1. SnW2Se4Te2 (space group P3m1): r²SCAN+rVV10 average volume per atom 23.9 Å3/atom
2. orthorhombic GeTe, at 1 GPa: rev-vdW-DF2 average volume per atom 26.3 Å3/atom [experiment: GeTe (Fm-3m) at ambient pressure: volume 26.81 Å³/atom (diffraction)]
3. CdAs₂ (space group I4₁22, no. 98), +1% biaxial strain in the (110) plane: WC average volume per atom 25.3 Å3/atom
4. CaSnC₂O₆ (space group R-3, no. 148), -1.5% biaxial strain in the (0001) plane: DFT (r2SCAN) average volume per atom 13.1 Å3/atom
5. Ni₆InO₈ (space group Fm-3m, no. 225): DFT (PBEsol) average volume per atom 11.7 Å3/atom
6. Rb₂TaBr₆ (space group Fm-3m, no. 225): BEEF-vdW average volume per atom 36.2 Å3/atom
7. Hf₃Fe₄Ga (space group R-3m, no. 166): hybrid DFT (HSE06) average volume per atom 14.3 Å3/atom
8. NbAg₃ (space group P4/nmm, no. 129), -1.5% uniaxial strain along [001]: r²SCAN+rVV10 average volume per atom 17.2 Å3/atom
9. CoNiHf₃Si₄ (space group Cm, no. 8): PET-OMat-S (machine-learned potential) average volume per atom 15.1 Å3/atom
10. Zn2HgS2Te (space group I-4m2), at 6 GPa: MACE-MPA-0+D3(BJ) (machine-learned potential) average volume per atom 22.5 Å3/atom
11. LaInS₂ (space group R-3m, no. 166), at 1.5 GPa: DFT (PBEsol) average volume per atom 26.7 Å3/atom
12. octafluoronaphthalene (C₁₀F₈), +2.4% uniaxial strain along [010]: r²SCAN+D3(BJ) average volume per atom 12.0 Å3/atom [experiment: unstrained C10F8 (P21/c): volume 11.76 Å³/atom (100 K, diffraction)]
13. NiGeO2 (space group P4/nmm): rev-vdW-DF2 average volume per atom 12.7 Å3/atom
14. Mn₅Ni (space group P6₃/mmc, no. 194): MACE-MPA-0 (machine-learned potential) average volume per atom 12.0 Å3/atom
15. BaGe₃S₄ (space group Cmmm, no. 65): DFT (r2SCAN) average volume per atom 23.1 Å3/atom
16. Ni₅GaP (space group P4/mmm, no. 123), +0.8% biaxial strain in the (100) plane: DFT (PBEsol) average volume per atom 11.3 Å3/atom
17. Mg₂Ta₂O₇ (space group C2/m, no. 12): GAM average volume per atom 13.9 Å3/atom
18. Fe₇Pt (space group Pmmm, no. 47): hybrid DFT (HSE06) average volume per atom 12.9 Å3/atom
19. TiVB₂ (space group Pmc2₁, no. 26), at 15 GPa: DFT (PBEsol) average volume per atom 9.1 Å3/atom
20. ZnCdHg₃S₂Te₃ (space group Pm, no. 6), -0.5% biaxial strain in the (001) plane: MACE-MPA-0 (machine-learned potential) average volume per atom 31.1 Å3/atom
21. Sc3TeS2 (space group P-3m1), at 2 GPa: rev-vdW-DF2 average volume per atom 21.5 Å3/atom
22. SrLaPt₂P₂ (space group P-3m1, no. 164), -1% biaxial strain in the (0001) plane: DFT (PBEsol) average volume per atom 20.9 Å3/atom
23. Hg₂GaAlCl₄ (space group Cm, no. 8): DFT (r2SCAN) average volume per atom 29.4 Å3/atom
24. Cs2Cu2Cd2Se3S (space group Cm), +1.5% uniaxial strain along [100]: hybrid DFT (HSE06) average volume per atom 30.4 Å3/atom